First-principles data

Task: estimate the PBE result for tetragonal Sn2Hg2PbS5 in I4/mmm (remark: doubtful: the cell's symmetry or starting geometry may have kept it from a lower structure).
Answer: density 6.926 g/cm³, mean distance to the nearest neighbour 2.741 Å, lattice constant a 4.130 Å, lattice constant c 28.28 Å and mean distance from Hg to its 6 nearest neighbours 2.845 Å

Q: What does LDA give for cubic ZrN (remark: doubtful: it includes the strain energy of another functional's geometry)?
A: The formation energy is -2.19 eV per atom.
As measured, it has a formation enthalpy of -372 kJ/mol (298 K).

Q: What does PBE give for a (0001)-oriented surface of karelianite (V2O3) (9.5 Å thick layer)?
A: The magnetic moment is 0.60 μB per atom.

Q: What does MS2 give for a (11-20)-oriented surface of CuPt-ordered In0.5Ga0.5Sb (8.9 Å thick layer)?
A: The ionization energy is 4.68 eV.

Task: estimate the PBE0 result for a neutral vacancy on the As sublattice (V_As) (site 1 of 2) in monoclinic ordered GaP0.4As0.6 in Cm (30 atoms per supercell).
Answer: computed widest gap near the Fermi level 0.893 eV and computed gap between filled and empty levels 0.000 eV
As measured, undoped GaP0.4As0.6 (alloy, F-43m) has a band gap of 1.91 eV (300 K).

Task: estimate the PW91 result for the (0001) surface of Li2AgP in P63/mmc (7.7 Å film).
Answer: ionization energy 2.10 eV

Q: What does LDA give for a (11-20)-oriented surface of trigonal Al2InN2As in P3m1 (8.7 Å thick layer)?
A: The work function is 4.51 eV.

Task: estimate the r²SCAN+D3(BJ)-ATM result for a (110)-oriented surface of tetragonal WGeSi in I4mm (13.9 Å thick layer).
Answer: density of states at the Fermi level 0.534 states/eV per atom

Q: What does PBEsol give for rhombohedral ordered Mg0.5Zn0.5Se in R3m?
A: The lowest optical phonon at the zone centre (negative if imaginary) is 50.71 cm⁻¹.

Task: estimate the PBE result for C substituting for N (C_N) (4-fold site) in monoclinic BaSiN2 in P2_1/c (on 1 of 16 sublattice sites).
Answer: net spin moment of the cell 0.999 μB and largest spin moment on one atom 0.299 μB

Q: What does PBE give for As substituting for O (As_O) (next to 1 Nb and 2 W) in orthorhombic ordered NbW0.5Mo0.5O4 in Pmmm (dopant: As, 6.25%)?
A: The density of states within about 0.4 eV of the Fermi level is 0.445 states/eV per atom.

Q: What does SCAN give for Hf4Se5Te3 in Cm?
A: The density of states within about 0.4 eV of the Fermi level is 0.166 states/eV per atom.

Task: estimate the r2SCAN result for Co substituting for Ru in LaRu4P12 in Im-3 (1 in 8).
Answer: substitution energy 0.22 eV

Q: What does PET-OMAD-S (machine-learned potential) give for a (0001)-oriented surface of trigonal Ga3Pt2 in P-3m1 (21.0 Å thick layer)?
A: The surface energy is 1.13 J/m².

Task: estimate the PBE0@PBE result for neutral In on the Ga site (In_Ga) (site 2 of 4) in trigonal AlGa4InP6 in P3m1 (36 atoms per supercell).
Answer: computed widest gap near the Fermi level 2.399 eV and computed gap between filled and empty levels 2.399 eV

Task: estimate the vdW-DF result for a neutral N vacancy (next to 3 Ge and 1 Si) in Ge5SiN8 in F-43m (28-atom cell).
Answer: computed gap between filled and empty levels 0.000 eV